DFT results

AM05 predicts that K2ReICl5 (space group I4mm) (remark: doubtful) has a directionally averaged hole effective mass (harmonic mean) of 1.817 mₑ.
PBE0@PBE predicts that a (110) film of InN (about 11 Å thick, with Ga for the outermost In) has a calculated minimum vertical band gap of 1.459 eV.
DFT-PBE gives CoFe (space group #166) a volume of 11.4 Å³ per atom. Experimentally, CoFe (Pm-3m) has a volume of 11.66 Å³/atom (diffraction).
PBE+D3(BJ) predicts that substitutional As on the S site in antimony sulfobromide (SbSBr) (space group #62) (1 in 8) (remark: doubtful: the moment doesn't fit the electron count, so bands are partly filled on this k-mesh) has a calculated max. energy gap near EF of 1.102 eV and a calculated E_LUMO − E_HOMO of 0.000 eV. In experiments on undoped SbSBr (Pnma), the band gap is 2.22 eV.
EAM (force field) gives TaWMo3 (space group #8) a volume of 16.1 Å³ per atom.
PBE+D3(BJ) predicts that MgCd2Cl6 (space group #162) has a formation enthalpy of -1.48 eV atom⁻¹.
DFT-HSE06 gives a BaPSe3(010) slab (space group #14) (12.2 Å film) a WF of 4.47 eV.
PBEsol+D3(BJ) gives the neutral Cd vacancy (site 2 of 6) in Cd6SSe5 (space group #8) (24-atom cell, from the pure elements) (remark: doubtful: it includes the strain energy of another functional's geometry) an E_form of 3.84 eV.